Calculated properties

silicon(IV) bromide (I-43m), at 1 GPa by r2SCAN+D3(BJ) -> average volume per atom 34.4 Å3/atom; vs measured: SiBr4 (P21/c) at ambient pressure: volume = 33.91 Å³/atom (147 K, diffraction)